Computed values

UPtCsNSe (P4/nmm) / GGA-PBE / volume per atom: 24.1 Å3/atom
Fr2NaMnO4 (francium sodium manganese oxide) (P2_1/m) / r2SCAN+U / volume per atom: 20.0 Å3/atom
PdPbSn intermetallic (F-43m) / r²SCAN / volume per atom: 24.2 Å3/atom
TiK3Cl2F4 (I-4m2) / r2SCAN+U / volume per atom: 22.5 Å3/atom
NiSiTe (R-3m) / r2SCAN+rVV10 / volume per atom: 18.1 Å3/atom
CaGa2Se4 (calcium gallium selenide) (I-4) / r2SCAN+D3 / volume per atom: 25.8 Å3/atom [measured: CaGa2Se4 (Fddd): volume = 25.00 Å³/atom (diffraction)]
Si2IBr4 (P-1) / r2SCAN+D3 / volume per atom: 35.6 Å3/atom
K2TaWO6 (potassium tantalum tungsten oxide) (Fm-3m) / GGA-PBE / volume per atom: 12.7 Å3/atom